First-principles data

Crystal	Symmetry	Case	Method	Remark	Result	experimental value
Zr2Rh2Ag	P4/mbm	-	DFT (r2SCAN)	-	heat of formation -0.63 eV per atom	-
NiF3	-	(11-20) film, about 10 Å thick, with H for the outermost F	DFT-PBEsol	-	net magnetization 0.26 μB/atom	-
In3GaAl4Sb8	Pm	neutral In vacancy (site 3 of 3), 32-atom cell	DFT-PBEsol	-	theoretical ε(lowest unoccupied) − ε(highest occupied) 0.000 eV	-
Ti5Ga2Sn	Fmmm	Ge_Sn center, site fraction 1/4	DFT (r2SCAN)	-	substitutional energy -0.75 eV	-
Sn5CGe4	I-4	-	PET-MAD-S 1.6 (machine-learned potential)	-	elastic constant C44 40.10 GPa; frequency of the highest optical mode at Γ in the computed cell 523.6 cm⁻¹; Poisson's ratio (Voigt–Reuss–Hill average) 0.280; estimated Vickers hardness (empirical correlation) 4.819 GPa; longitudinal acoustic velocity (polycrystalline average) 4.249 km s⁻¹; polycrystalline transverse sound velocity 2.349 km s⁻¹	-
Ga3Al3P5Sb	P3m1	-	HSE12s	-	theoretical widest gap in the density of states around EF 0.409 eV; theoretical ε(lowest unoccupied) − ε(highest occupied) 0.409 eV	-
TaMoSe4	Cm	sheet, number of layers: 2	r²SCAN+SOC	-	E_vac − E_CBM 5.34 eV	-
Cs2VF4	I4/mmm	-	DFT (r2SCAN)	not the ground state	V/N 19.1 A^3/atom	-
Pd6Au5In	Immm	(001) face, film 18.7 angstroms in thickness	mBEEF	doubtful	D(E) averaged from about 0.2 eV below to about 0.2 eV above EF 0.460 states/eV per atom	-
Cs2SnCl2I2	I4/mmm	neutral Sn_I center, 35-atom supercell, referenced to the pure elements	DFT (r2SCAN)	-	E_f 4.08 eV	-
Co4Ni2Pt3Cu	Cm	-	PET-OMat-S (machine-learned potential)	-	compression modulus 195 GPa	-
Pt2S3Se	-	sheet	hybrid DFT (HSE06)	-	theoretical widest gap in the density of states around EF 2.403 eV; theoretical ε(lowest unoccupied) − ε(highest occupied) 2.403 eV	-
Mg2HgZnTe4	P3m1	(11-20) surface, 11.2 Å film	HSEsol	-	E_vac − E_CBM 3.73 eV	-
corundum-type dititanium trioxide	R-3c	-	SCAN+rVV10	-	D(E) averaged from about 0.4 eV below to about 0.4 eV above EF 0.524 states/eV per atom	-
MoSSe	Pmma	-	DD-PBE0	-	theoretical widest gap in the density of states around EF 1.152 eV; theoretical ε(lowest unoccupied) − ε(highest occupied) 1.152 eV	MoSSe (P3m1): optical gap = 1.78 eV (film, 1 layer, 0 K, photoluminescence of the neutral exciton)
La2Rh2Pd4B	P4/mmm	-	HSE12s	-	D(E) averaged from about 0.4 eV below to about 0.4 eV above EF 0.147 states/eV per atom	-